Hf2In2C (space group R-3m); HSE06; density of states within about 0.2 eV of the Fermi level: 0.285 states/eV per atom
FeSn2 (space group I4/mcm), +4.5% shear strain between [100] and [001]; r2SCAN; density of states within about 0.2 eV of the Fermi level: 0.434 states/eV per atom; spin polarisation near the Fermi level: -5.68 %; largest spin moment on one atom: 2.137 μB; vs experiment: unstrained FeSn2 (I4/mcm): ordered moment = 1.7 μB (for Fe, at 5 K)
CaRhCoP2 (space group I-4m2); HSE06; density of states within about 0.2 eV of the Fermi level: 0.309 states/eV per atom; spin polarisation near the Fermi level: 18.33 %; largest spin moment on one atom: 1.447 μB
TaCdCu (space group P4/nmm); r2SCAN; density of states within about 0.2 eV of the Fermi level: 0.542 states/eV per atom
L12 TiCo3; SOGGA11; density of states within about 0.2 eV of the Fermi level: 1.322 states/eV per atom; mean Fermi velocity: 2.125 10⁵ m/s; spin polarisation near the Fermi level: -66.31 %; largest spin moment on one atom: 1.068 μB
Hf3Zr3PdSb2 (space group P-62m); SCAN; density of states within about 0.2 eV of the Fermi level: 0.613 states/eV per atom
Fe2Si (space group P-62m); r2SCAN; density of states within about 0.2 eV of the Fermi level: 0.433 states/eV per atom; spin polarisation near the Fermi level: -59.92 %; largest spin moment on one atom: 2.574 μB
Pt3Ag2Cu2 (space group C2/m); r2SCAN; density of states within about 0.2 eV of the Fermi level: 0.450 states/eV per atom; shear modulus (Hill average): 46.27 GPa; Young's modulus (Hill average): 127.8 GPa; Poisson's ratio (Hill average): 0.381; longitudinal speed of sound in a polycrystal: 4.018 km/s; transverse speed of sound in a polycrystal: 1.763 km/s
YScAl6 (space group P4/mmm); N12; density of states within about 0.2 eV of the Fermi level: 0.331 states/eV per atom
Sr2Zn3Ga4Pb (space group P-4m2), +1.6% uniaxial strain along [110]; r2SCAN; density of states within about 0.2 eV of the Fermi level: 0.325 states/eV per atom; energy relative to the unstrained cell: 1.066 meV/atom; uniaxial stress, positive in tension: 1.200 GPa
Sc2FeAl4Ge2 (space group I4/mmm); vdW-DF2; density of states within about 0.2 eV of the Fermi level: 0.438 states/eV per atom
Heusler TiCo2Al (space group Fm-3m); PBEsol; density of states within about 0.2 eV of the Fermi level: 0.521 states/eV per atom; mean Fermi velocity: 2.958 10⁵ m/s; spin polarisation near the Fermi level: 51.70 %; shear modulus (Hill average): 103.3 GPa; Young's modulus (Hill average): 263.3 GPa; elastic constant C11: 296.8 GPa
Hf4CuAl (space group P4/mmm); LDA; density of states within about 0.2 eV of the Fermi level: 0.806 states/eV per atom
Sn3SSe2Te3 (space group P3m1); rev-vdW-DF2; density of states within about 0.2 eV of the Fermi level: 0.384 states/eV per atom
Ni3HgAl2 (space group P4/mmm), on the lattice of Ni3ZnAl2; LDA; density of states within about 0.2 eV of the Fermi level: 0.415 states/eV per atom
MgLa3Ru (space group Pm-3m), +0.5% biaxial strain in the (001) plane; AM05; density of states within about 0.2 eV of the Fermi level: 0.926 states/eV per atom; energy relative to the unstrained cell: 0.538 meV/atom; mean in-plane stress, positive in tension: 0.430 GPa